Relaxed structures from a DFT study of Cr on Dy's site in Dy2O3 (Ia-3)

They can include metastable forms and reference structures, such as a clean host or a free molecule. Learned potentials proposed many of the starting structures, and made any amorphous part.

A periodic cell (CrDy63O96, charge +1, atomic moments summing to 1.9 μB), relaxed in r2SCAN:
160
Lattice="-10.5989 -10.5989 0 -10.5989 0 -10.5989 0 -10.5989 -10.5989" pbc="T T T"
O -11.96 -11.894 -20.322
O -14.841 -14.387 -19.833
O -17.278 -16.948 -19.7
Dy -12.851 -10.642 -18.59
Dy -13.585 -15.888 -18.549
Dy -15.9 -13.249 -18.206
Dy -10.56 -7.968 -18.226
O -17.277 -14.849 -17.381
O -14.508 -11.644 -17.415
O -9.226 -9.566 -17.38
O -16.954 -19.705 -17.281
O -14.85 -17.392 -17.27
O -11.64 -12.102 -17.308
O -19.704 -17.286 -16.951
O -12.096 -9.234 -17.022
O -14.408 -14.529 -16.947
Dy -13.243 -18.211 -15.896
Dy -15.897 -15.9 -15.892
Dy -18.554 -13.579 -15.879
Dy -13.254 -12.913 -15.905
Dy -10.606 -10.6 -15.895
Dy -5.3 -10.599 -15.896
Dy -7.946 -8.295 -15.884
O -12.104 -14.538 -14.85
O -9.116 -11.969 -14.856
O -14.396 -9.233 -14.857
O -14.383 -19.839 -14.837
O -17.389 -17.279 -14.843
O -11.637 -17.419 -14.506
O -16.953 -14.408 -14.52
O -14.86 -12.102 -14.531
O -9.562 -9.107 -14.527
O -11.644 -6.8 -14.535
O -14.524 -16.955 -14.402
O -9.232 -14.853 -14.4
O -19.839 -14.841 -14.381
O -11.978 -11.648 -14.417
O -6.664 -9.555 -14.395
Dy -15.879 -18.555 -13.575
Dy -10.607 -13.252 -13.589
Dy -12.907 -5.31 -13.253
Dy -18.21 -15.899 -13.243
Dy -12.906 -15.92 -13.246
Dy -13.595 -10.607 -13.249
Dy -8.296 -10.6 -13.246
Dy -2.974 -10.642 -13.233
Dy -5.312 -13.254 -12.905
Dy -15.916 -13.25 -12.906
Dy -10.6 -7.95 -12.903
Dy -10.605 -18.59 -12.845
O -9.232 -16.999 -12.101
O -14.537 -14.857 -12.102
O -17.329 -11.64 -12.097
O -6.669 -11.633 -12.089
O -11.975 -9.556 -12.097
O -9.227 -6.342 -12.084
O -11.648 -14.426 -11.974
O -9.556 -12.098 -11.971
O -14.863 -9.116 -11.97
O -4.16 -9.098 -11.961
O -6.341 -6.8 -11.964
O -11.638 -3.818 -11.974
O -11.831 -20.405 -11.903
O -20.392 -11.896 -11.855
O -12.087 -17.337 -11.637
O -17.429 -14.499 -11.63
O -6.8 -14.53 -11.644
O -14.428 -11.976 -11.643
O -3.822 -11.978 -11.643
O -9.102 -9.225 -11.64
O -12.092 -6.67 -11.637
Dy -7.966 -18.228 -10.572
Dy -10.597 -15.899 -10.599
Dy -13.251 -13.591 -10.606
Dy -7.948 -12.902 -10.598
Dy -18.605 -12.837 -10.633
Dy -15.904 -10.6 -10.599
Dy -10.6 -10.599 -10.599
Dy -5.294 -10.598 -10.598
Dy -2.592 -8.361 -10.564
Dy -13.251 -8.296 -10.6
Dy -7.948 -7.606 -10.591
Dy -10.601 -5.299 -10.6
Dy -5.3 -5.299 -10.598
Dy -13.232 -2.97 -10.626
Cr -10.596 -0.004 -10.6
O -9.106 -14.527 -9.56
O -12.097 -11.973 -9.557
O -17.375 -9.22 -9.554
O -6.771 -9.222 -9.555
O -14.398 -6.667 -9.554
O -3.77 -6.697 -9.568
O -9.111 -3.859 -9.561
O -0.812 -9.298 -9.34
O -9.368 -0.786 -9.297
O -9.559 -17.38 -9.225
O -14.858 -14.397 -9.233
O -17.04 -12.101 -9.236
O -6.336 -12.082 -9.227
O -11.643 -9.099 -9.226
O -9.551 -6.771 -9.223
O -11.971 -14.855 -9.114
O -9.224 -11.642 -9.101
O -14.529 -9.565 -9.109
O -3.87 -9.558 -9.1
O -6.662 -6.34 -9.095
O -11.966 -4.199 -9.096
Dy -10.595 -2.61 -8.352
Dy -10.598 -13.248 -8.294
Dy -15.887 -7.943 -8.292
Dy -5.282 -7.948 -8.292
Dy -18.223 -10.555 -7.963
Dy -12.903 -10.598 -7.951
Dy -8.293 -5.278 -7.951
Dy -2.989 -5.299 -7.955
Dy -8.291 -15.888 -7.945
Dy -7.604 -10.591 -7.949
Dy -10.592 -7.946 -7.608
Dy -5.319 -2.642 -7.621
O -14.535 -11.642 -6.801
O -9.22 -9.55 -6.781
O -1.36 -6.358 -6.818
O -11.967 -6.345 -6.798
O -6.674 -4.242 -6.796
O -9.554 -14.398 -6.663
O -11.636 -12.09 -6.671
O -6.338 -9.096 -6.667
O -4.245 -6.79 -6.677
O -9.562 -3.779 -6.691
O -3.81 -3.919 -6.354
O -6.815 -1.358 -6.359
O -6.803 -11.965 -6.341
O -12.082 -9.228 -6.342
O -9.095 -6.659 -6.347
Dy -13.253 -12.902 -5.314
Dy -10.592 -10.598 -5.303
Dy -5.299 -10.599 -5.301
Dy -7.944 -8.284 -5.293
Dy -2.644 -7.619 -5.319
Dy -10.6 -5.3 -5.299
Dy -5.301 -5.298 -5.306
Dy 0 -5.301 -5.3
Dy -7.956 -2.987 -5.301
O -6.791 -6.669 -4.251
O -9.102 -11.965 -4.175
O -1.494 -3.912 -4.247
O -9.558 -9.095 -3.891
O -6.349 -3.806 -3.928
O -4.244 -1.493 -3.915
O -11.972 -11.632 -3.818
O -6.69 -9.554 -3.784
O -3.921 -6.349 -3.816
Dy -10.64 -13.232 -2.975
Dy -5.298 -7.949 -2.993
Dy -8.345 -10.555 -2.61
Dy -7.613 -5.309 -2.649
O -3.92 -4.25 -1.498
O -6.357 -6.811 -1.365
O -9.234 -9.305 -0.879
Dy -5.3 -5.3 0

A periodic cell (CrDy63O96, charge -1, atomic moments summing to 3.5 μB), relaxed in r2SCAN:
160
Lattice="-10.5989 -10.5989 0 -10.5989 0 -10.5989 0 -10.5989 -10.5989" pbc="T T T"
O -12.037 -11.888 -20.217
O -14.84 -14.385 -19.838
O -17.268 -16.951 -19.705
Dy -13.577 -15.877 -18.56
Dy -12.872 -10.562 -18.586
Dy -15.885 -13.236 -18.214
Dy -10.611 -7.949 -18.2
O -17.257 -14.849 -17.405
O -14.514 -11.634 -17.401
O -9.222 -9.554 -17.384
O -16.939 -19.697 -17.275
O -14.839 -17.385 -17.276
O -11.628 -12.076 -17.295
O -14.391 -14.518 -16.95
O -19.684 -17.257 -16.931
O -12.087 -9.228 -16.893
Dy -13.24 -18.207 -15.896
Dy -15.89 -15.896 -15.906
Dy -18.544 -13.592 -15.906
Dy -13.234 -12.892 -15.921
Dy -10.593 -10.595 -15.899
Dy -7.941 -8.287 -15.902
O -17.381 -17.267 -14.853
O -12.095 -14.527 -14.857
O -14.386 -19.831 -14.846
O -9.099 -11.974 -14.842
O -14.41 -9.225 -14.848
O -11.634 -17.414 -14.517
O -16.932 -14.398 -14.533
O -14.84 -12.096 -14.534
O -9.546 -9.096 -14.521
O -11.647 -6.795 -14.52
O -14.518 -16.941 -14.406
O -19.819 -14.863 -14.419
O -9.229 -14.86 -14.398
O -11.966 -11.647 -14.403
O -6.666 -9.554 -14.401
Dy -15.885 -18.551 -13.591
Dy -10.6 -13.253 -13.591
Dy -18.199 -15.886 -13.252
Dy -13.587 -10.598 -13.254
Dy -12.891 -15.915 -13.248
Dy -8.292 -10.596 -13.249
Dy -2.965 -10.606 -13.213
Dy -12.914 -5.294 -13.247
Dy -5.306 -13.252 -12.909
Dy -15.888 -13.245 -12.909
Dy -10.596 -7.939 -12.906
Dy -10.617 -18.627 -12.846
O -9.233 -16.988 -12.087
O -14.514 -14.859 -12.097
O -20.023 -12.24 -12.084
O -6.686 -11.652 -12.099
O -17.229 -11.624 -12.099
O -11.966 -9.55 -12.098
O -9.225 -6.332 -12.097
O -11.95 -20.226 -11.99
O -11.631 -14.416 -11.97
O -9.561 -12.093 -11.97
O -14.841 -9.101 -11.968
O -4.259 -9.115 -11.977
O -6.344 -6.798 -11.973
O -11.656 -3.804 -11.984
O -17.374 -14.525 -11.652
O -12.101 -17.288 -11.641
O -6.804 -14.536 -11.642
O -14.379 -11.976 -11.647
O -3.829 -11.97 -11.645
O -9.103 -9.221 -11.642
O -12.088 -6.665 -11.639
Dy -7.976 -18.255 -10.59
Dy -15.897 -15.898 -10.6
Dy -10.601 -15.925 -10.594
Dy -13.242 -13.604 -10.601
Dy -18.558 -12.888 -10.629
Dy -7.955 -12.911 -10.6
Dy -15.882 -10.605 -10.594
Dy -10.598 -10.598 -10.601
Dy -5.314 -10.591 -10.605
Cr -0.001 -10.596 -10.594
Dy -13.241 -8.286 -10.6
Dy -2.638 -8.31 -10.57
Dy -7.954 -7.593 -10.598
Dy -10.595 -5.272 -10.605
Dy -13.22 -2.942 -10.609
O -9.108 -14.532 -9.561
O -12.093 -11.975 -9.559
O -17.368 -9.226 -9.554
O -6.817 -9.221 -9.552
O -14.392 -6.661 -9.557
O -9.096 -3.909 -9.558
O -3.822 -6.672 -9.547
O -9.541 -17.393 -9.215
O -14.853 -14.399 -9.226
O -16.937 -12.081 -9.221
O -6.355 -12.096 -9.231
O -11.635 -9.104 -9.23
O -9.565 -6.781 -9.229
O -9.248 -0.97 -9.209
O -11.972 -14.865 -9.102
O -9.231 -11.646 -9.102
O -3.967 -9.573 -9.1
O -14.51 -9.544 -9.101
O -1.169 -8.964 -9.118
O -6.682 -6.337 -9.102
O -11.963 -4.209 -9.113
Dy -10.58 -2.571 -8.352
Dy -10.6 -13.257 -8.294
Dy -5.309 -7.952 -8.29
Dy -15.89 -7.944 -8.291
Dy -8.283 -15.903 -7.953
Dy -18.232 -10.59 -7.987
Dy -12.904 -10.601 -7.951
Dy -8.304 -5.282 -7.951
Dy -7.61 -10.599 -7.945
Dy -2.998 -5.311 -7.947
Dy -10.596 -7.944 -7.608
Dy -5.311 -2.646 -7.609
O -14.53 -11.643 -6.799
O -9.23 -9.55 -6.796
O -11.967 -6.337 -6.802
O -1.379 -6.336 -6.782
O -6.678 -4.256 -6.793
O -9.55 -14.402 -6.68
O -11.65 -12.101 -6.678
O -6.356 -9.102 -6.665
O -4.265 -6.799 -6.666
O -9.562 -3.783 -6.682
O -6.787 -11.973 -6.352
O -12.098 -9.223 -6.357
O -6.81 -1.365 -6.353
O -9.101 -6.67 -6.342
O -3.816 -3.93 -6.346
Dy -10.599 -15.898 -5.302
Dy -13.255 -12.91 -5.298
Dy -15.897 -10.598 -5.301
Dy -10.604 -10.602 -5.3
Dy -5.299 -10.599 -5.301
Dy -7.962 -8.306 -5.278
Dy -2.652 -7.606 -5.293
Dy -10.597 -5.299 -5.3
Dy -5.307 -5.302 -5.293
Dy -7.955 -2.989 -5.303
O -9.111 -11.97 -4.307
O -1.513 -3.941 -4.269
O -6.806 -6.679 -4.249
O -9.569 -9.121 -3.904
O -6.357 -3.813 -3.924
O -4.257 -1.5 -3.925
O -11.975 -11.644 -3.815
O -6.683 -9.564 -3.798
O -3.94 -6.349 -3.794
Dy -10.587 -13.249 -3
Dy -5.312 -7.962 -2.985
Dy -8.326 -10.636 -2.612
Dy -7.619 -5.32 -2.639
O -3.929 -4.245 -1.495
O -6.357 -6.812 -1.361
O -9.16 -9.309 -0.981
Dy -5.298 -5.298 -0.001

A periodic cell (CrDy63O96, charge -2, atomic moments summing to 4 μB), relaxed in r2SCAN:
160
Lattice="-10.5989 -10.5989 0 -10.5989 0 -10.5989 0 -10.5989 -10.5989" pbc="T T T"
O -12.275 -12.089 -19.979
O -14.868 -14.419 -19.826
O -17.262 -16.935 -19.688
Dy -13.585 -15.898 -18.556
Dy -12.903 -10.606 -18.56
Dy -15.877 -13.245 -18.205
Dy -10.577 -7.972 -18.203
O -17.254 -14.85 -17.389
O -14.528 -11.644 -17.37
O -16.93 -19.68 -17.255
O -14.845 -17.387 -17.258
O -9.206 -9.548 -17.339
O -11.619 -12.09 -17.22
O -19.683 -17.26 -16.929
O -14.386 -14.523 -16.94
O -12.066 -9.219 -16.892
Dy -13.241 -18.206 -15.885
Dy -15.886 -15.889 -15.889
Dy -18.551 -13.595 -15.904
Dy -13.237 -12.896 -15.893
Dy -15.899 -10.602 -15.894
Dy -10.592 -10.594 -15.889
Dy -7.939 -8.286 -15.887
O -14.401 -19.826 -14.853
O -14.405 -9.227 -14.852
O -17.38 -17.257 -14.842
O -12.089 -14.521 -14.847
O -9.091 -11.974 -14.834
O -11.636 -17.385 -14.523
O -16.937 -14.389 -14.521
O -14.848 -12.092 -14.516
O -9.537 -9.097 -14.503
O -11.644 -6.802 -14.527
O -14.517 -16.94 -14.391
O -19.823 -14.87 -14.419
O -9.227 -14.854 -14.405
O -11.965 -11.643 -14.377
O -6.666 -9.553 -14.394
Dy -15.891 -18.552 -13.585
Dy -10.594 -13.248 -13.587
Dy -12.917 -5.3 -13.254
Dy -18.202 -15.877 -13.239
Dy -12.893 -15.899 -13.239
Dy -13.589 -10.597 -13.246
Dy -8.286 -10.598 -13.242
Dy -2.962 -10.594 -13.231
Dy -10.586 -18.577 -12.901
Dy -5.3 -13.25 -12.917
Dy -15.896 -13.241 -12.889
Dy -10.596 -7.947 -12.906
O -12.018 -20.054 -12.175
O -9.224 -16.917 -12.071
O -14.515 -14.852 -12.088
O -19.984 -12.256 -12.109
O -6.677 -11.651 -12.095
O -17.219 -11.62 -12.098
O -11.964 -9.556 -12.093
O -9.219 -6.353 -12.106
O -11.637 -14.388 -11.964
O -9.553 -12.093 -11.965
O -14.838 -9.09 -11.976
O -4.286 -9.118 -11.97
O -6.342 -6.792 -11.97
O -11.661 -3.817 -11.991
O -3.817 -11.984 -11.662
O -12.099 -6.68 -11.657
O -12.099 -17.238 -11.627
O -17.376 -14.525 -11.634
O -6.804 -14.526 -11.646
O -14.38 -11.965 -11.638
O -9.101 -9.228 -11.635
Dy -7.968 -18.216 -10.578
Dy -10.597 -15.902 -10.591
Dy -13.247 -13.59 -10.596
Dy -18.592 -12.879 -10.593
Dy -7.945 -12.906 -10.597
Dy -15.899 -10.59 -10.596
Dy -10.596 -10.597 -10.598
Dy -5.286 -10.609 -10.6
Dy -13.244 -8.287 -10.601
Dy -2.624 -8.313 -10.619
Dy -7.947 -7.604 -10.599
Dy -10.602 -5.287 -10.612
Dy -5.299 -5.295 -10.595
Dy -13.242 -2.983 -10.587
Cr -10.318 -20.486 -10.364
O -12.09 -11.967 -9.558
O -17.35 -9.204 -9.551
O -6.804 -9.232 -9.56
O -14.4 -6.674 -9.557
O -3.808 -6.674 -9.558
O -9.112 -3.952 -9.576
O -9.098 -14.509 -9.548
O -9.556 -17.339 -9.196
O -14.851 -14.402 -9.224
O -16.901 -12.063 -9.223
O -6.345 -12.103 -9.223
O -11.637 -9.102 -9.23
O -9.558 -6.805 -9.235
O -11.974 -14.842 -9.093
O -9.225 -11.639 -9.102
O -3.956 -9.565 -9.103
O -14.507 -9.541 -9.099
O -1.151 -9.042 -9.143
O -6.678 -6.344 -9.104
O -11.974 -4.318 -9.13
O -9.172 -1.137 -9.025
Dy -10.598 -13.246 -8.291
Dy -5.297 -7.955 -8.304
Dy -15.892 -7.948 -8.285
Dy -10.628 -2.597 -8.329
Dy -18.242 -10.586 -7.985
Dy -12.907 -10.597 -7.952
Dy -8.312 -5.286 -7.962
Dy -2.993 -5.311 -7.953
Dy -8.286 -15.891 -7.945
Dy -7.603 -10.6 -7.949
Dy -10.599 -7.945 -7.61
Dy -5.311 -2.635 -7.615
O -14.527 -11.641 -6.801
O -9.231 -9.554 -6.814
O -11.973 -6.348 -6.79
O -1.371 -6.346 -6.798
O -6.681 -4.252 -6.808
O -9.555 -14.403 -6.678
O -11.656 -12.1 -6.685
O -6.345 -9.107 -6.679
O -4.258 -6.803 -6.677
O -9.567 -3.808 -6.678
O -6.789 -11.976 -6.35
O -12.105 -9.221 -6.357
O -3.816 -3.934 -6.351
O -9.106 -6.674 -6.348
O -6.799 -1.364 -6.344
Dy -13.254 -12.912 -5.302
Dy -15.9 -10.598 -5.304
Dy -10.608 -10.603 -5.302
Dy -7.958 -8.305 -5.299
Dy -2.645 -7.612 -5.304
Dy -10.599 -5.293 -5.306
Dy -5.312 -5.305 -5.31
Dy -0.004 -5.304 -5.303
Dy -7.961 -2.987 -5.32
O -9.126 -11.981 -4.339
O -6.809 -6.677 -4.257
O -1.52 -3.952 -4.279
O -9.569 -9.113 -3.961
O -6.354 -3.809 -3.939
O -4.265 -1.509 -3.944
O -11.981 -11.655 -3.823
O -6.672 -9.562 -3.822
O -3.942 -6.352 -3.813
Dy -10.588 -13.244 -2.988
Dy -5.317 -7.958 -2.992
Dy -8.301 -10.655 -2.645
Dy -7.614 -5.305 -2.645
O -3.954 -4.274 -1.52
O -6.347 -6.796 -1.372
O -8.964 -9.199 -1.168
Dy -5.303 -5.305 -0.005

A periodic cell (CrDy63O96, atomic moments summing to 2.7 μB), relaxed in r2SCAN:
160
Lattice="-10.5989 -10.5989 0 -10.5989 0 -10.5989 0 -10.5989 -10.5989" pbc="T T T"
O -11.978 -11.902 -20.292
O -14.841 -14.383 -19.834
O -17.277 -16.947 -19.702
Dy -13.583 -15.882 -18.552
Dy -12.846 -10.623 -18.603
Dy -15.899 -13.244 -18.208
Dy -10.578 -7.974 -18.236
O -17.273 -14.847 -17.388
O -14.513 -11.642 -17.414
O -9.223 -9.553 -17.379
O -16.948 -19.703 -17.278
O -14.848 -17.388 -17.273
O -11.636 -12.096 -17.306
O -12.095 -9.231 -16.991
O -19.703 -17.277 -16.947
O -14.405 -14.524 -16.947
Dy -13.244 -18.208 -15.898
Dy -15.899 -15.899 -15.899
Dy -18.552 -13.583 -15.882
Dy -13.249 -12.902 -15.915
Dy -10.602 -10.597 -15.904
Dy -7.944 -8.29 -15.894
O -12.102 -14.53 -14.856
O -9.109 -11.969 -14.854
O -14.398 -9.229 -14.855
O -14.384 -19.834 -14.841
O -17.388 -17.273 -14.847
O -11.642 -17.414 -14.513
O -16.947 -14.405 -14.523
O -14.857 -12.101 -14.53
O -9.557 -9.104 -14.526
O -11.644 -6.8 -14.532
O -14.523 -16.947 -14.405
O -9.23 -14.855 -14.398
O -19.835 -14.841 -14.383
O -11.977 -11.643 -14.416
O -6.666 -9.553 -14.397
Dy -15.882 -18.552 -13.583
Dy -10.605 -13.249 -13.596
Dy -12.908 -5.302 -13.254
Dy -18.208 -15.898 -13.244
Dy -12.902 -15.915 -13.249
Dy -13.597 -10.604 -13.249
Dy -8.294 -10.599 -13.248
Dy -2.961 -10.619 -13.224
Dy -5.303 -13.254 -12.908
Dy -15.914 -13.249 -12.902
Dy -10.599 -7.949 -12.904
Dy -10.622 -18.603 -12.847
O -9.231 -16.991 -12.095
O -14.53 -14.856 -12.102
O -17.306 -11.636 -12.096
O -6.672 -11.641 -12.094
O -11.973 -9.558 -12.097
O -9.229 -6.343 -12.089
O -11.9 -20.294 -11.977
O -11.643 -14.416 -11.976
O -9.559 -12.097 -11.973
O -14.855 -9.109 -11.969
O -4.206 -9.103 -11.967
O -6.341 -6.799 -11.967
O -11.645 -3.818 -11.975
O -20.295 -11.976 -11.9
O -12.096 -17.306 -11.636
O -17.414 -14.512 -11.642
O -6.801 -14.532 -11.644
O -14.417 -11.977 -11.643
O -3.818 -11.975 -11.645
O -9.1 -9.224 -11.64
O -12.094 -6.672 -11.642
Dy -7.974 -18.236 -10.579
Dy -10.596 -15.904 -10.602
Dy -13.249 -13.596 -10.604
Dy -7.95 -12.903 -10.599
Dy -18.603 -12.847 -10.623
Dy -15.904 -10.602 -10.597
Dy -10.599 -10.597 -10.598
Dy -5.294 -10.596 -10.601
Dy -2.594 -8.351 -10.575
Dy -13.248 -8.294 -10.599
Dy -7.948 -7.6 -10.593
Dy -10.601 -5.294 -10.596
Dy -5.298 -5.299 -10.598
Dy -13.224 -2.962 -10.619
Cr -10.598 -0.002 -10.599
O -9.104 -14.526 -9.556
O -12.097 -11.972 -9.558
O -17.38 -9.223 -9.552
O -6.781 -9.221 -9.555
O -14.397 -6.665 -9.553
O -3.783 -6.685 -9.556
O -9.102 -3.891 -9.562
O -0.904 -9.22 -9.296
O -9.553 -17.38 -9.223
O -14.856 -14.398 -9.23
O -16.993 -12.095 -9.231
O -6.343 -12.088 -9.229
O -11.64 -9.1 -9.224
O -9.554 -6.781 -9.221
O -9.298 -0.903 -9.222
O -11.969 -14.854 -9.109
O -9.224 -11.639 -9.1
O -14.526 -9.556 -9.104
O -3.892 -9.562 -9.101
O -6.667 -6.34 -9.096
O -11.966 -4.207 -9.103
Dy -10.575 -2.595 -8.351
Dy -10.599 -13.248 -8.294
Dy -15.895 -7.944 -8.29
Dy -5.283 -7.948 -8.296
Dy -18.237 -10.578 -7.974
Dy -2.99 -5.299 -7.953
Dy -8.29 -15.895 -7.944
Dy -12.904 -10.598 -7.95
Dy -7.601 -10.593 -7.948
Dy -8.295 -5.283 -7.949
Dy -10.593 -7.947 -7.601
Dy -5.316 -2.645 -7.615
O -14.533 -11.644 -6.801
O -9.221 -9.554 -6.782
O -1.363 -6.356 -6.814
O -11.967 -6.341 -6.799
O -6.674 -4.25 -6.792
O -9.553 -14.396 -6.665
O -11.642 -12.093 -6.672
O -6.341 -9.095 -6.668
O -4.25 -6.793 -6.674
O -9.555 -3.783 -6.685
O -6.814 -1.362 -6.357
O -6.799 -11.967 -6.342
O -12.089 -9.229 -6.343
O -9.096 -6.667 -6.341
O -3.81 -3.924 -6.35
Dy -13.254 -12.907 -5.303
Dy -10.596 -10.601 -5.294
Dy -5.299 -10.598 -5.299
Dy -7.949 -8.295 -5.283
Dy -2.645 -7.614 -5.315
Dy -10.599 -5.299 -5.299
Dy -5.299 -5.299 -5.299
Dy 0 -5.298 -5.299
Dy -7.953 -2.989 -5.299
Dy -5.3 0.001 -5.299
O -6.793 -6.674 -4.25
O -1.495 -3.919 -4.25
O -9.103 -11.967 -4.206
O -9.562 -9.102 -3.892
O -6.35 -3.809 -3.925
O -4.251 -1.494 -3.92
O -11.975 -11.645 -3.818
O -6.685 -9.555 -3.783
O -3.925 -6.349 -3.81
Dy -10.62 -13.223 -2.962
Dy -5.299 -7.953 -2.989
Dy -8.351 -10.575 -2.595
Dy -7.614 -5.315 -2.645
O -3.92 -4.25 -1.495
O -6.356 -6.813 -1.363
O -9.218 -9.296 -0.906
Dy -5.299 -5.298 0.001

A periodic cell (CrDy63O96, charge +2, atomic moments summing to 1 μB), relaxed in r2SCAN with forces of up to 0.13 eV/Å left:
160
Lattice="-10.5989 -10.5989 0 -10.5989 0 -10.5989 0 -10.5989 -10.5989" pbc="T T T"
O -11.827 -11.783 -20.546
O -14.841 -14.378 -19.844
O -17.296 -16.952 -19.714
Dy -13.585 -15.873 -18.55
Dy -12.855 -10.6 -18.571
Dy -15.904 -13.237 -18.214
Dy -10.55 -7.948 -18.21
O -17.277 -14.842 -17.397
O -11.642 -12.085 -17.369
O -14.498 -11.62 -17.429
O -9.219 -9.559 -17.379
O -16.948 -19.705 -17.291
O -14.85 -17.381 -17.285
O -19.706 -17.281 -16.951
O -14.41 -14.515 -16.957
O -12.111 -9.231 -17.034
Dy -13.257 -18.205 -15.906
Dy -15.902 -15.892 -15.902
Dy -10.604 -15.899 -15.897
Dy -18.549 -13.582 -15.885
Dy -13.251 -12.904 -15.921
Dy -10.59 -10.597 -15.895
Dy -7.94 -8.288 -15.882
O -17.391 -17.269 -14.851
O -12.105 -14.529 -14.864
O -9.117 -11.968 -14.864
O -14.4 -9.229 -14.856
O -14.383 -19.831 -14.838
O -11.644 -17.418 -14.508
O -16.951 -14.404 -14.528
O -14.85 -12.105 -14.544
O -9.565 -9.105 -14.533
O -11.644 -6.799 -14.531
O -14.527 -16.943 -14.414
O -9.237 -14.86 -14.396
O -19.838 -14.834 -14.382
O -11.975 -11.642 -14.44
O -6.667 -9.548 -14.4
Dy -15.885 -18.545 -13.584
Dy -10.606 -13.247 -13.595
Dy -12.92 -15.896 -13.254
Dy -13.589 -10.602 -13.255
Dy -12.903 -5.318 -13.259
Dy -18.209 -15.898 -13.248
Dy -8.296 -10.597 -13.247
Dy -2.966 -10.623 -13.226
Dy -10.678 -18.576 -12.874
Dy -15.905 -13.249 -12.917
Dy -5.318 -13.249 -12.91
Dy -10.597 -7.949 -12.902
O -9.234 -17.064 -12.092
O -14.537 -14.849 -12.105
O -17.324 -11.639 -12.095
O -6.67 -11.634 -12.093
O -11.973 -9.552 -12.099
O -9.23 -6.332 -12.078
O -11.898 -20.3 -11.959
O -11.648 -14.414 -11.98
O -9.558 -12.093 -11.976
O -14.858 -9.116 -11.968
O -4.197 -9.09 -11.961
O -6.344 -6.795 -11.968
O -11.637 -3.819 -11.971
O -20.353 -11.927 -11.83
O -14.422 -11.973 -11.651
O -12.111 -17.301 -11.642
O -17.413 -14.504 -11.641
O -6.805 -14.535 -11.644
O -3.813 -11.968 -11.624
O -9.098 -9.221 -11.643
O -12.087 -6.665 -11.629
Dy -13.256 -2.992 -10.666
Dy -15.89 -15.903 -10.6
Dy -10.609 -15.89 -10.604
Dy -5.302 -15.892 -10.602
Dy -13.253 -13.588 -10.602
Dy -18.555 -12.876 -10.632
Dy -7.955 -12.9 -10.598
Dy -15.889 -10.601 -10.602
Dy -10.6 -10.595 -10.598
Dy -5.31 -10.592 -10.599
Dy -13.246 -8.293 -10.599
Dy -2.615 -8.348 -10.596
Dy -7.943 -7.603 -10.594
Dy -10.591 -5.304 -10.599
Dy -7.949 -18.192 -10.535
Cr -10.54 -0.018 -10.534
O -9.111 -14.527 -9.563
O -12.101 -11.968 -9.554
O -17.397 -9.224 -9.577
O -14.399 -6.657 -9.555
O -3.779 -6.689 -9.558
O -6.774 -9.218 -9.544
O -9.092 -3.872 -9.547
O -0.764 -9.319 -9.338
O -9.355 -0.793 -9.285
O -9.569 -17.377 -9.221
O -14.86 -14.394 -9.231
O -17.032 -12.096 -9.226
O -6.345 -12.078 -9.228
O -11.644 -9.096 -9.222
O -9.55 -6.773 -9.218
O -11.97 -14.856 -9.117
O -9.227 -11.637 -9.099
O -14.535 -9.557 -9.105
O -3.855 -9.556 -9.109
O -6.659 -6.341 -9.093
O -11.966 -4.128 -9.094
Dy -10.603 -13.242 -8.295
Dy -15.88 -7.937 -8.294
Dy -5.282 -7.945 -8.288
Dy -10.544 -2.638 -8.328
Dy -2.989 -5.296 -7.952
Dy -8.3 -15.873 -7.937
Dy -12.905 -10.596 -7.947
Dy -7.609 -10.589 -7.942
Dy -18.202 -10.547 -7.94
Dy -8.277 -5.299 -7.942
Dy -10.594 -7.946 -7.602
Dy -5.313 -2.649 -7.61
O -14.533 -11.643 -6.798
O -9.225 -9.55 -6.76
O -1.36 -6.356 -6.81
O -11.967 -6.333 -6.806
O -6.677 -4.246 -6.782
O -9.556 -14.394 -6.664
O -11.635 -12.084 -6.665
O -6.344 -9.089 -6.656
O -4.248 -6.789 -6.67
O -9.566 -3.772 -6.698
O -6.814 -1.359 -6.35
O -6.798 -11.964 -6.34
O -12.083 -9.224 -6.334
O -9.095 -6.661 -6.334
O -3.811 -3.922 -6.347
Dy -13.257 -12.905 -5.307
Dy -10.61 -10.596 -5.296
Dy -5.301 -10.594 -5.299
Dy -7.949 -8.291 -5.276
Dy -2.652 -7.609 -5.311
Dy -5.299 -5.3 -5.294
Dy -0.002 -5.293 -5.295
Dy -7.946 -2.99 -5.289
Dy -5.291 -0.002 -5.288
O -9.09 -11.963 -4.166
O -6.791 -6.678 -4.239
O -1.491 -3.913 -4.239
O -6.355 -3.813 -3.915
O -4.25 -1.494 -3.912
O -11.973 -11.643 -3.813
O -6.697 -9.573 -3.769
O -9.551 -9.111 -3.835
O -3.923 -6.351 -3.803
Dy -10.642 -13.239 -2.97
Dy -5.298 -7.954 -2.984
Dy -8.347 -10.6 -2.626
Dy -7.623 -5.322 -2.645
O -3.909 -4.24 -1.489
O -6.358 -6.813 -1.353
O -9.386 -9.428 -0.685
